DFT results

Calculations on Sn3P4 in P-43m (+0.8% biaxial strain in the (111) plane) with HSE06+BSE yield a median of the optical transition energies of 3.712 eV.
With HSEsol, we obtain for SrCo2Ga2 in Fddd (remark: doubtful: the gap is so narrow that the bands may be inverted) a harmonic average of the effective mass of holes over crystal directions of 0.195 m_0.
With r2SCAN, we obtain for orthorhombic Ag₇Sn in Fmmm a Debye temperature from elastic constants of 209.2 K.
Calculations on rhombohedral MoPt₄ in R3̄m with MACE-MPA-0 (machine-learned potential) yield an atomic volume of 15.6 A^3/atom.
With PET-MAD-S 1.6 (machine-learned potential), we obtain for tetragonal Ag₅F₄Cl in I4/m a lowest zone-center optical phonon frequency (negative if imaginary) of -39.46 1/cm.
Calculations on cubic LaMn₇O₁₂ (at 8 GPa) with r2SCAN yield a magnetic moment of 1.40 μB/atom. As measured, LaMn7O12 (C2/m) has a net moment of 0.2 μB/atom (a remanent moment, at a low temperature, by magnetisation measurements, on a polycrystal).
Calculations on monoclinic KSbI₄ in C2/m ((100)-plane biaxial strain: +0.75%) with rev-vdW-DF2 yield an E_strained − E_unstrained of 0.292 meV/atom and an average of the two in-plane principal stresses (tension taken as positive) of 0.151 GPa.
With GW (G0W0@r²SCAN), we obtain for In2GaBNP3 in P1 (+2% biaxial strain in the (010) plane) a theoretical band gap of 0.67 eV.